[MACE-MPA-0 (machine-learned potential)] Mn2CoGe (#216) (remark: without LO-TO splitting): highest Γ-point phonon frequency = 241 cm⁻¹
[DFT-r2SCAN] SrCO3 (R3m), -1% uniaxial strain along [1-100] (remark: without LO-TO splitting): highest Γ-point phonon frequency = 1445 cm⁻¹; vs experimental value: unstrained SrCO3 (Pnma): highest zone-centre phonon 1546 cm⁻¹ (298 K, Raman spectroscopy)
[DFT-PBEsol] MgTa2C (#160) (remark: without LO-TO splitting): highest Γ-point phonon frequency = 688 cm⁻¹
[DFT-PBEsol] wurtzite-stannite MgCu2SiSe4, sheared by +2.25% between the [010] and [100] axes (remark: without LO-TO splitting): highest Γ-point phonon frequency = 410 cm⁻¹
[DFT-HSE06] VRh (Cmmm), +1.6% uniaxial strain along [001] (remark: without LO-TO splitting): highest Γ-point phonon frequency = 365 cm⁻¹
[DFT-PBEsol] CoNiHg2 (#123) (remark: not the ground state; doubtful: it relaxed to a cell whose proportions differ from the given one's by over 8%; without LO-TO splitting): highest Γ-point phonon frequency = 193 cm⁻¹
[DFT-r2SCAN] Ni8N (Fm-3m) (remark: without LO-TO splitting): highest Γ-point phonon frequency = 572 cm⁻¹
[DFT-PBEsol] In2C3N6 (#12), lattice parameters set to Y2C3N6 values (remark: without LO-TO splitting): highest Γ-point phonon frequency = 2017 cm⁻¹
[DFT-PBEsol] Cr4In (#87) (remark: without LO-TO splitting): highest Γ-point phonon frequency = 311 cm⁻¹
[DFT-PBEsol] ordered Hf0.5Zr0.5Au (#47) (remark: without LO-TO splitting): highest Γ-point phonon frequency = 174 cm⁻¹
[DFT-PBEsol] zinc-blende calcium telluride (remark: without LO-TO splitting): highest Γ-point phonon frequency = 177 cm⁻¹
[PET-MAD-S 1.6 (machine-learned potential)] SrZn2InGa (#107) (remark: without LO-TO splitting): highest Γ-point phonon frequency = 174 cm⁻¹
[DFT-r2SCAN] Ag2PbBr4 (#12) (remark: without LO-TO splitting): highest Γ-point phonon frequency = 153 cm⁻¹
[DFT-r2SCAN] Ta4Au (#87), +2% equibiaxial strain in (110) (remark: without LO-TO splitting): highest Γ-point phonon frequency = 181 cm⁻¹
[MACE-MPA-0 (machine-learned potential)] Ga6N2P3As (#156) (remark: without LO-TO splitting): highest Γ-point phonon frequency = 504 cm⁻¹
[r²SCAN+D3(BJ)] ordered GaSe0.5S0.5 (#160), -0.5% [1-100] uniaxial strain (remark: without LO-TO splitting): highest Γ-point phonon frequency = 350 cm⁻¹; vs experimental value: unstrained GaSe0.5S0.5 (alloy, layered hexagonal, P63/mmc): highest zone-centre phonon 340 cm⁻¹ (Raman spectroscopy)
[DFT-HSE06] ScGa4AlP6 (#156) (remark: without LO-TO splitting): highest Γ-point phonon frequency = 457 cm⁻¹
[r²SCAN+D3(BJ)-ATM] zinc silicate-II, P = 6 GPa (remark: without LO-TO splitting): highest Γ-point phonon frequency = 965 cm⁻¹
[DFT (LDA)] HgCd4Se4Te (#44) (remark: without LO-TO splitting): highest Γ-point phonon frequency = 193 cm⁻¹
[DFT-PBEsol] LiTaIrIn (#216) (remark: without LO-TO splitting): highest Γ-point phonon frequency = 411 cm⁻¹
[rVV10] HgB2C8N8 (P-3m1), -3% biaxial strain in the (0001) plane (remark: without LO-TO splitting): highest Γ-point phonon frequency = 2274 cm⁻¹
[SevenNet-l3i5 (machine-learned potential)] Ag2GaAl2 (#164) (remark: without LO-TO splitting): highest Γ-point phonon frequency = 256 cm⁻¹
[PET-OMat-S (machine-learned potential)] NbTi3Sb2P2 (#156) (remark: without LO-TO splitting): highest Γ-point phonon frequency = 407 cm⁻¹
[EAM (force field)] Ti3Mg2 (R-3m), -2.4% biaxial strain in the (0001) plane, other dimensions held (remark: without LO-TO splitting): highest Γ-point phonon frequency = 358 cm⁻¹
[r²SCAN+D3(BJ)-ATM] Ba2LaTaO6 (#148), -1% equibiaxial strain in (0001) (remark: without LO-TO splitting): highest Γ-point phonon frequency = 802 cm⁻¹
[DFT-PBEsol] AlB2-type yttrium diboride (#191) (remark: without LO-TO splitting): highest Γ-point phonon frequency = 627 cm⁻¹
[DFT-HSE06] Al2BiSbO8 (Cmmm) (remark: without LO-TO splitting): highest Γ-point phonon frequency = 794 cm⁻¹
[DFT-r2SCAN] Ag2Cu2TiTe4 (#121), +0.75% equibiaxial strain in (001) (remark: without LO-TO splitting): highest Γ-point phonon frequency = 273 cm⁻¹
[DFT-PBEsol] SrCaHf2N4 (P4mm), +1.6% biaxial strain in the (001) plane, other dimensions held (remark: without LO-TO splitting): highest Γ-point phonon frequency = 732 cm⁻¹
[DFT-PBEsol] CsCd4P2As (#123) (remark: without LO-TO splitting): highest Γ-point phonon frequency = 257 cm⁻¹
[DFT-r2SCAN] ZnCd2HgSe4 (#25) (remark: without LO-TO splitting): highest Γ-point phonon frequency = 204 cm⁻¹
[DFT-PBEsol] V3AlC2 (#194) (remark: without LO-TO splitting): highest Γ-point phonon frequency = 705 cm⁻¹